Simulation summary

Formula & Symmetry & Case & Method & Remark & Result & measured \\
\hline
ZrCl4 & P2/c & - & PBE+D3(BJ) & doubtful & average nearest-neighbour interatomic distance 2.392 angstrom; lattice parameter a 6.297 angstrom & a = 6.361, b = 7.407, c = 6.256 Å (X-ray diffraction, on the paper's own axes) \\
CdMgO$_3$Zn & No. 156 & neutral V$_\text{Zn}$ center, 24-atom supercell & GGA-PBEsol & - & average outward breathing displacement of the defect's nearest neighbours 0.132 angstrom; max. displacement of host atoms 0.150 angstrom & - \\